Calculated properties

GaAlBi2O6 (Cm) / revPBE0 / highest Gamma-point phonon wavenumber of the calculated cell: 735.6 cm-1
SnTaSe2 (P-6m2) / MACE-MPA-0 (machine-learned potential) / formation enthalpy: -0.62 eV per atom
Al2CuAgSe4 (I-4) / PBEsol / lowest optical-branch frequency at the BZ center (negative for an imaginary mode): 40.90 cm-1
IrTaCa (P4/nmm) / PET-OMat-S (machine-learned potential) / Voigt–Reuss–Hill shear modulus: 29.12 GPa / VRH Young's modulus: 78.15 GPa / second-order elastic constant C11: 160.8 GPa / second-order elastic constant C12: 83.15 GPa / second-order elastic constant C13: 55.57 GPa / second-order elastic constant C33: 85.98 GPa
Lu2In2GaN5 (R-3m) / r²SCAN+D3(BJ) (remark: without LO-TO splitting) / maximum zone-center phonon frequency (no LO-TO splitting): 614 cm-1
SnSi6C (P-42m) / PBEsol / volume per atom: 18.5 Å3/atom
MgY2O4 (Cmcm) / HSE06 / calculated band-gap energy: 4.85 eV
Cu2ZnSnS4 (copper zinc tin sulphide) (I-4), -4.5% uniaxial deformation along [001] / r2SCAN / volume per atom: 19.6 Å3/atom; vs observed: unstrained Cu2ZnSnS4 (I-4): volume 20.02 Å³/atom (293 K, diffraction)
AgCd2GaO4 (I-42m) / r2SCAN / formation enthalpy: -1.26 eV per atom
hexagonal LiO (P63/mmc), +1.6% biaxial strain in the (10-10) plane, other dimensions held / PBEsol / E(ε) − E(0): 2.145 meV/atom / average in-plane stress (σxx + σyy)/2 (tensile > 0): 2.783 GPa
NbNiSn (F-43m), at 1.5 GPa / HSE06 (remark: without LO-TO splitting) / maximum zone-center phonon frequency (no LO-TO splitting): 228 cm-1
Ni3Se4O2 (R3) / optB88-vdW (remark: doubtful: it includes the strain energy of another functional's geometry) / formation enthalpy: -0.32 eV per atom
HfTiN2O (I4mm), +1.6% biaxial strain in the (110) plane / PET-OMAD-S (machine-learned potential) / E(ε) − E(0): 8.511 meV/atom / average in-plane stress (σxx + σyy)/2 (tensile > 0): 5.406 GPa
InMg3Ba2 (R-3m) / HSE06 / calculated band-gap energy: 0.00 eV
chalcopyrite SnMgSb2 / LDA / volume per atom: 33.2 Å3/atom
Ti3W5 (Im-3m) / PET-MAD-S 1.6 (machine-learned potential) / bulk modulus B: 208 GPa
ReB2-type ruthenium diboride, +1% uniaxial deformation along [0001] / PET-OMAD-S (machine-learned potential) / volume per atom: 8.8 Å3/atom; vs observed: unstrained RuB2 (Pmmn): volume 8.97 Å³/atom (diffraction)
Ga3InN2As2 (R3m) / PBEsol / lowest optical-branch frequency at the BZ center (negative for an imaginary mode): 28.79 cm-1
Al6GaP7 (R3m) / vdW-DF3-opt2 / average electron effective mass: 0.34 m0
BeCa3N2O (P4/mmm), keeping the Sr3BeN2O lattice / r2SCAN / nearest-neighbor distance averaged over all atoms: 2.063 Å / average distance from the Ca site to the atoms in its nearest-neighbour shell: 2.632 Å
MgBaBO3F (P-6) / r²SCAN+D3(BJ)-ATM / volume per atom: 13.4 Å3/atom
SnCdLi2SeSTe2 (Cm) / PBEsol (remark: doubtful) / directionally averaged hole effective mass (harmonic mean): 0.555 m0
ZnK2GeCl6 (R3) / r2SCAN / lowest optical-branch frequency at the BZ center (negative for an imaginary mode): 32.70 cm-1
VWSiGe (Pmm2) / HSE06 / calculated band-gap energy: 0.00 eV
PbGaTi4 (P-6m2) / r2SCAN / formation enthalpy: -0.26 eV per atom
Bi6La3SbAs2 (C2/m), (010) in-plane biaxial strain of +1% / HSE06 / DOS near EF (about ±0.4 eV): 0.486 states/eV per atom / E(ε) − E(0): 2.057 meV/atom / average in-plane stress (σxx + σyy)/2 (tensile > 0): 1.135 GPa
ZnTi2La (P4/mmm) / MS-PBEl / volume per atom: 20.1 Å3/atom
Mg2AsN3 (Cmc21) / PET-OMAD-S (machine-learned potential) / volume per atom: 12.2 Å3/atom
Ti3Si (Pm-3n) / PBEsol / formation enthalpy: -0.51 eV per atom
PbSc3 (P6_3/mmc) / r2SCAN / lowest optical-branch frequency at the BZ center (negative for an imaginary mode): 76.31 cm-1
HfV3CN3 (I4mm), keeping the Ti3HfCN3 lattice / HSE06 / magnetic moment: 0.58 μ_B/atom
ScAlSi (I4/mmm) / PBEsol / calculated band-gap energy: 0.00 eV